DFT results

NiO [Fm-3m, no. 225] (+1% biaxial strain in the (001) plane) was studied in PBEsol (remark: not the ground state), where its density of states within about 0.2 eV of the Fermi energy equals 0.878 states/eV per atom, its mean magnitude of the group velocity on the Fermi surface equals 3.586 10⁵ m/s, its spin polarization near EF equals -20.20 %, its maximum spin magnetic moment on a single atom equals 0.961 μ_B, its energy relative to the unstrained structure equals 1.202 meV atom⁻¹ and its average in-plane stress (tensile positive) equals 2.430 GPa. When unstrained NiO (Fm-3m) is measured, the ordered moment is 1.77 μB (for Ni).

B2CoRu [I-4m2, no. 119] (on the lattice of FeCoB2) was studied in r²SCAN, where its density of states within about 0.2 eV of the Fermi energy equals 0.532 states/eV per atom.

Within PET-OMAD-S (machine-learned potential), delafossite CuRhO2 [R-3m] (+0.8% uniaxial strain along [1-100]) is found to have an energy relative to the unstrained structure of 0.280 meV atom⁻¹ and an axial stress under uniaxial loading (tensile positive) of 0.962 GPa.

C5HfSi5Sn [P3m1, no. 156] was studied in SevenNet-l3i5 (machine-learned potential), where its average volume per atom equals 13.2 Å3/atom.

2H-GaP (-1% uniaxial strain along [11-20]) was studied in PBEsol, where its average volume per atom equals 19.9 Å3/atom. Experiment gives unstrained GaP (F-43m) a volume of 20.24 Å³/atom (diffraction).

Within LDA, C2SiTi [P6_3mc, no. 186] is found to have a theoretical energy gap of 1.10 eV.

N2NbTi [P2/m, no. 10] was studied in PET-OMat-S (machine-learned potential), where its bulk elastic modulus equals 270 GPa.

Co3GeSi2Ti3 [P-6, no. 174] was studied in r²SCAN, where its heat of formation equals -0.69 eV/atom.